[DFT-LDA] Hg₂STe (P4/nmm), under 3 GPa pressure: atomic volume = 22.8 A^3/atom
[DFT (PBE)] delta-WN: atomic volume = 10.3 A^3/atom; vs measured: volume 10.23 Å³/atom (diffraction)
[DFT (PBEsol)] PdNiGe₂ (P2₁/m): atomic volume = 14.5 A^3/atom
[DFT (PBEsol)] Na₅Cl₃Br₂ (Immm): atomic volume = 23.5 A^3/atom
[vdW-DF2] SiGe₇ (P3m1): atomic volume = 26.0 A^3/atom
[PET-MAD-S 1.6 (machine-learned potential)] AgSbSe₂ (R3̄m): atomic volume = 23.9 A^3/atom
[DFT (PBEsol)] HfTi₇Si₈ (Fmmm), (100) in-plane biaxial strain of +3%: atomic volume = 15.0 A^3/atom
[DFT-LDA] rocksalt CaS (Fm3̄m): atomic volume = 21.6 A^3/atom; vs measured: volume 23.03 Å³/atom (diffraction)
[DFT (PBE)] RuNi2Ga (Fm-3m): atomic volume = 12.6 A^3/atom
[GFN1-xTB (tight binding)] InAlPAs (R3m), (0001) in-plane biaxial strain of -1%: atomic volume = 23.4 A^3/atom
[r2SCAN meta-GGA] SnZn₃Te₄ (P4/mmm), under 1 GPa pressure: atomic volume = 25.2 A^3/atom
[PET-OMat-S (machine-learned potential)] Li₂SnWS₆ (R3): atomic volume = 22.2 A^3/atom